Calculated properties

HfTi3 (Imm2) by PBEsol (remark: doubtful: it includes the strain energy of another functional's geometry) -> heat of formation 0.04 eV per atom
ZrCo6Si5Ge (P6mm) by WC -> heat of formation -0.62 eV per atom
SiSn (P63mc) by PBEsol -> heat of formation 0.15 eV per atom
Ru2Ir (Immm) by r²SCAN -> heat of formation 0.01 eV per atom
zinc blende aluminum nitride by SevenNet-0 (machine-learned potential) -> heat of formation -1.44 eV per atom; vs experimental value: AlN (hexagonal, P63mc): formation enthalpy = -318 kJ/mol, or -1.648 eV/atom (298 K)
W2S3Se (Cm), free-standing 2D crystal, 1-layer by PBEsol (remark: doubtful: it includes the strain energy of another functional's geometry) -> heat of formation -0.83 eV per atom
B2AsSb (R3m) by PBEsol -> heat of formation 0.24 eV per atom
InGaSe2 (R3m), free-standing 2D crystal, 1-layer by PET-OMat-S+D3(BJ) (machine-learned potential) -> heat of formation -0.44 eV per atom
B2 ScAg (Pm-3m) by PET-OMat-S (machine-learned potential) -> heat of formation -0.28 eV per atom; vs experimental value: formation enthalpy = -52.5 kJ/mol
HZO (Pc) by LDA -> heat of formation -3.99 eV per atom
LiScTe4 (P21/c) by PBE (remark: doubtful: it includes the strain energy of another functional's geometry) -> heat of formation -0.72 eV per atom
MoReS3Se (Pm) by r²SCAN+rVV10 (remark: doubtful: it includes the strain energy of another functional's geometry) -> heat of formation -0.66 eV per atom
InGaAs2 (C2) by MACE-MPA-0 (machine-learned potential) -> heat of formation -0.28 eV per atom
Ta2V3Si (P63/mmc) by PET-MAD-S 1.6 (machine-learned potential) -> heat of formation -0.37 eV per atom
NiAl2 (P21/m) by optB88-vdW (remark: doubtful: it includes the strain energy of another functional's geometry) -> heat of formation -0.31 eV per atom
WMoSe4 (Pmma), free-standing 2D crystal, 1-layer by PET-OMat-S (machine-learned potential) (remark: doubtful: it includes the strain energy of another functional's geometry) -> heat of formation -0.61 eV per atom
FeB-type manganese monoboride by SevenNet-0 (machine-learned potential) -> heat of formation -0.47 eV per atom; vs experimental value: formation enthalpy = -75.31 kJ/mol (298 K)
InAl2P3 (Imm2) by PET-OMAD-S (machine-learned potential) -> heat of formation -0.44 eV per atom
TiGeSi (C2/c) by LDA (remark: doubtful: it includes the strain energy of another functional's geometry) -> heat of formation -0.58 eV per atom
HfTa2O6 (P-3m1) by RPBE (remark: doubtful: it includes the strain energy of another functional's geometry) -> heat of formation -2.54 eV per atom
Na4SrCaV8O24 (P422) by LDA (remark: doubtful: it includes the strain energy of another functional's geometry) -> heat of formation -2.71 eV per atom
Cd8Te3SSe4 (R3m) by PBEsol -> heat of formation -0.48 eV per atom
SnSiO4 (I41md) by MACE-MPA-0 (machine-learned potential) -> heat of formation -2.18 eV per atom
Hf2ZrTi2S10 (C2) by PBE+D3(BJ) -> heat of formation -1.57 eV per atom
Cd2Al5 (I4/mmm) by PET-OMat-S (machine-learned potential) -> heat of formation 0.10 eV per atom
MgZnCl4 (C2/m), free-standing 2D crystal, 1-layer by PBE+D3(BJ) -> heat of formation -1.54 eV per atom
InGa2Al2As5 (Cm) by r²SCAN (remark: doubtful: it includes the strain energy of another functional's geometry) -> heat of formation -0.50 eV per atom
BST50 (Imm2) by MACE-MPA-0 (machine-learned potential) -> heat of formation -3.26 eV per atom
GdYGe2 (Amm2) by PBEsol -> heat of formation -0.95 eV per atom
LaSO (Cmce) by MACE-MPA-0 (machine-learned potential) -> heat of formation -2.75 eV per atom
MgIn5 (P-62m) by PET-OMAD-S (machine-learned potential) -> heat of formation -0.02 eV per atom
SrBiO2Cl (Cmcm) by LDA -> heat of formation -2.33 eV per atom